Crystal & Space group & Case & Theory & Remark & Mean atomic volume [Å³ per atom] & measured \\
\hline
Cu & Im-3m & - & GFN1-xTB (tight binding) & - & 14.1 & Cu (Fm-3m): volume = 11.81 Å³/atom (diffraction) \\
AgLi$_{2}$Cl$_{3}$ & Immm & - & MACE-MPA-0+D3(BJ) (machine-learned potential) & - & 18.2 & - \\
AlInPSb & Pmm2 & (010) biaxial strain, ε = -1.5% & DFT-r2SCAN & - & 26.7 & - \\
NbBiBa$_{2}$O$_{6}$ & P4/mmm & under 4 GPa & PET-MAD-S 1.6 (machine-learned potential) & - & 15.2 & - \\
bct Sn & I4/mmm & - & DFT-r2SCAN & - & 26.9 & volume = 29.51 Å³/atom (diffraction) \\
LuBa2Cu3O6 & P4/mmm & +1.6% uniaxial strain along [001] & DFT-PBE & - & 15.3 & unstrained LuBa2Cu3O6 (P4/mmm): volume = 14.55 Å³/atom (diffraction) \\
Sn$_{2}$In$_{2}$Ag & I4mm & - & SevenNet-0 (machine-learned potential) & - & 25.7 & - \\
cubic VCaO$_{3}$ & - & - & DFT-PBE & - & 11.0 & - \\
CuCdGe$_{2}$O$_{4}$ & P4mm & - & rev-vdW-DF2 & - & 13.0 & - \\
Hg3ZnTe4 & Cmmm & - & DFT-r2SCAN & - & 27.8 & - \\
Hg$_{2}$SSe & Cm & - & Stillinger-Weber (force field) & - & 26.6 & - \\
Ge$_{3}$Sn & R3m & uniaxial strain ∥ [11$\bar{2}$0]: -1.5% & DFT-PBE & - & 26.7 & - \\
Sn$_{3}$MnTe$_{4}$ & Pm$\bar{3}$m & - & DFT-PBE & not the ground state & 31.0 & - \\
TaN & P6$_{3}$/mmc & - & DFT-PBEsol & - & 10.6 & volume = 9.89 Å³/atom (diffraction) \\
Ni3Si & Pm-3m & +2% biaxial strain in the (001) plane & AM05 & - & 10.6 & - \\
SnAl$_{2}$SrO$_{6}$ & I$\bar{4}$2m & under 4 GPa & DFT-r2SCAN & - & 10.1 & - \\
calcium barium zirconium oxide CaBaZr$_2$O$_6$ & P4/mmm, no. 123 & - & rigid-ion Morse (force field) & - & 14.4 & - \\
Al$_{2}$Zr$_{5}$C$_{3}$ & R$\bar{3}$m & (0001) biaxial strain, ε = -1% & DFT-PBEsol & - & 15.9 & - \\
NbHfAl$_{4}$C$_{5}$ & R3m & - & MACE-MPA-0 (machine-learned potential) & - & 11.7 & - \\
NiFe2O4 & Fd-3m & at 5 GPa & SevenNet-l3i5 (machine-learned potential) & - & 10.3 & - \\
Ag2Sn3 & P-3m1 & - & DFT-r2SCAN & - & 24.4 & - \\
AlYSe$_{3}$ & R32 & - & MACE-MPA-0 (machine-learned potential) & - & 25.0 & - \\
GaAuLi$_{2}$ & F$\bar{4}$3m & under 5 GPa & DFT-r2SCAN & - & 13.8 & GaAuLi2 (F-43m) at ambient pressure: volume = 14.81 Å³/atom (diffraction) \\
Fe$_{2}$CaSiO$_{6}$ & Cc & - & PBE+U & - & 12.0 & - \\